| Compound | Symmetry | Method | Refractive index anisotropy (Δn) | Refractive index n | experiment |
|---|---|---|---|---|---|
| SrB2O4 | P63/mcm | r2SCAN, of the electrons alone, at long wavelengths | 0.046 | 1.476 | SrB2O4 (Pbcn): refractive index = 1.65 (powder, at 589 nm, middle principal value, grain immersion) |
| LiO$_2$ | Cccm | HSE06, on the structure from r2SCAN, of the electrons alone, at long wavelengths | 0.312 | 1.498 | - |
| Pb3Bi2Te6 | R-3m | r2SCAN, of the electrons alone, at long wavelengths | 0.460 | 4.918 | - |
| NbSb$_3$O$_7$ | P$\bar{1}$ | HSE06, of the electrons alone, at long wavelengths | 0.137 | 2.171 | - |
| WSe$_2$ | P6$_3$/mmc | HSE06+D3, of the electrons alone, at long wavelengths | 1.005 | 3.494 | size of the birefringence = 1.34 (layered, uniaxial, at 1550 nm, optically negative, spectroscopic ellipsometry), refractive index = 4.5 |
| RuSn$_2$In$_4$Si$_2$O$_9$ | I4/mmm | r2SCANh, of the electrons alone, at long wavelengths | 0.085 | 2.364 | - |
| Sc$_2$O$_3$ | Amm2 | r2SCAN, of the electrons alone, at long wavelengths | 0.048 | 1.955 | Sc2O3 (Ia-3): refractive index = 1.96 (polycrystal, at 1060 nm) |
| Ti$_{15}$ScNaO$_{32}$ | Pmm2 | B3LYP, of the electrons alone, at long wavelengths | 0.730 | 1.931 | - |
| MoZrO$_5$ | P4/nmm | r2SCAN, of the electrons alone, at long wavelengths | 0.168 | 1.999 | - |
| Sn$_5$CdRh$_4$NbSc$_4$Li$_5$ | I$\bar{4}$ | r2SCANh, of the electrons alone, at long wavelengths | 0.002 | 4.675 | - |
| Ti$_2$Ba$_2$GeO$_8$ | Cmm2 | r2SCAN, of the electrons alone, at long wavelengths | 0.054 | 1.851 | - |
| NaGaTe2 | Cmc21 | r2SCAN, of the electrons alone, at long wavelengths | 0.194 | 2.540 | - |